DFT results

rhombohedral BiCoO in R-3m, #166; GGA-PBEsol; magnetic moment 0.78 μB per atom
hexagonal IrRu9 in P-6m2, #187; GGA-PBEsol; density of states within about 0.2 eV of the Fermi level 0.798 states/eV per atom
tetragonal Ga3LaNi in I4mm, #107, -0.75% uniaxial strain along [001]; r²SCAN; density of states within about 0.2 eV of the Fermi level 0.460 states/eV per atom; energy relative to the unstrained cell 0.373 meV/atom; uniaxial stress, positive in tension -0.762 GPa
trigonal Ru2Se6Sr in P-31m, #162; vdW-DF3-opt1; volume 22.3 Å³ per atom
orthorhombic Al2B2InPSb4 in Imm2, #44; GGA-PBEsol; hole mass (harmonic mean over directions) 0.170 m_e
monoclinic Cu4GeS8SiZn2 in C2, #5, +2% uniaxial strain along [010]; BEEF-vdW; computed smallest direct gap 1.115 eV
B19 IrW; GGA-PBEsol; density of states within about 0.2 eV of the Fermi level 0.611 states/eV per atom; mean Fermi velocity 5.543 10⁵ m/s
tetragonal Nb3P2 in P4/mbm, #127; PET-MAD-S 1.6 (machine-learned potential); volume 15.4 Å³ per atom
Sr3Y2MoO9 in P-3m1; r2SCAN-L; electron effective mass 0.88 electron masses
monoclinic Br4Cl2KLiTe in C2, #5; HSE06 (remark: doubtful); hole mass (harmonic mean over directions) 3.391 m_e
trigonal Fe2Se6Sr in P-31m, #162, at 1.5 GPa; MS0; density of states within about 0.2 eV of the Fermi level 0.446 states/eV per atom; spin polarisation near the Fermi level -26.53 %; largest spin moment on one atom 1.724 μB
GeSb3 in R-3m, on the lattice of SnSb3; GGA-PBEsol; density of states within about 0.2 eV of the Fermi level 0.538 states/eV per atom
TaCu3 in P-6m2; TM; formation energy 0.22 eV per atom
Na3TaF8 in C2/c, -2% biaxial strain in the (100) plane; r²SCAN; lattice constant a 11.50 Å; lattice constant b 5.209 Å; lattice constant c 10.84 Å; density 4.723 g/cm³; mean distance to the nearest neighbour 2.060 Å; shortest distance from F to its first shell of neighbours 1.978 Å; vs experiment: Na3TaF8 (C2/c): a = 11.52, b = 5.38, c = 11.21 Å (X-ray diffraction, on the paper's own axes)
Sn4GeSiC2 in Pm, +4.5% uniaxial strain along [100]; GGA-PBEsol; density of states within about 0.2 eV of the Fermi level 0.288 states/eV per atom; energy relative to the unstrained cell 15.64 meV/atom; uniaxial stress, positive in tension 4.843 GPa
rhombohedral Al5In2P7 in R3m, #160; GFN1-xTB (tight binding); volume 22.9 Å³ per atom
ramsdellite titanium dioxide, -2.4% uniaxial strain along [001]; GGA-PBEsol (remark: doubtful: the cell may not be fully relaxed); energy relative to the unstrained cell 1.405 meV/atom; uniaxial stress, positive in tension -1.458 GPa
orthorhombic CCr3P in Cmcm, #63; r²SCAN (remark: doubtful: it includes the strain energy of another functional's geometry); formation energy -0.12 eV per atom
cubic Mg6Se8Ti in Fm-3m, #225; GGA-PBEsol; electron effective mass 1.02 electron masses
tetragonal Al2MnRu3 in P4/mmm, #123; OFR2 (remark: not the ground state); computed band gap 0.00 eV
CrRh2Te4 in C2/m, -1% biaxial strain in the (100) plane; BEEF-vdW; computed band gap 0.00 eV
triclinic SSeSn4Te6Zn4 in P-1, #2; PET-MAD-S 1.6 (machine-learned potential) (remark: without LO-TO splitting); highest zone-center phonon 199 cm⁻¹
rhombohedral cesium hexafluoroiodate(V) in R-3m, #166; LDA; computed band gap 3.84 eV
rhombohedral lead titanate in R3m, #160, on the lattice of PbHfO3; r²SCAN; onset of strong absorption (10 per μm) 3.479 eV; reflectance at 589 nm 20.42 %; refractive index at 589 nm 2.649; extinction coefficient at 589 nm 0.000; refractive index at 193 nm 2.833; extinction coefficient at 193 nm 1.637; vs experiment: unstrained PbTiO3 (tetragonal, P4mm): refractive index = 2.75 (at 589 nm)
orthorhombic C2V5Zn in Immm, #71; GGA-PBEsol (remark: without LO-TO splitting); highest zone-center phonon 667 cm⁻¹
trigonal dimolybdenum nitride in P-31m, #162; r2SCAN+rVV10; density of states within about 0.2 eV of the Fermi level 0.624 states/eV per atom
Rb2NaTa3Se9 in P-3m1; GGA-PBEsol; density of states within about 0.4 eV of the Fermi level 0.376 states/eV per atom
orthorhombic nickel selenate in Cmcm, #63; GGA-PBEsol (remark: not the ground state); bulk modulus 84 GPa
tetragonal AlNi2Ti in P4/mmm, #123; HSE06; density of states within about 0.2 eV of the Fermi level 0.506 states/eV per atom; mean Fermi velocity 4.292 10⁵ m/s
monoclinic C18H10Cl2N2O4 in P21/c, #14, at 2 GPa; r2SCAN+D3(BJ); lattice constant a 11.99 Å; lattice constant b 3.480 Å; density 1.975 g/cm³; mean distance to the nearest neighbour 1.200 Å; change in volume -9.322 %
trigonal F6LiRbTi in P312, #149; GGA-PBEsol; volume 15.8 Å³ per atom
tetragonal La2Pb4Pt3Rh in P-4m2, #115; GGA-PBEsol (remark: doubtful); density of states within about 0.2 eV of the Fermi level 0.680 states/eV per atom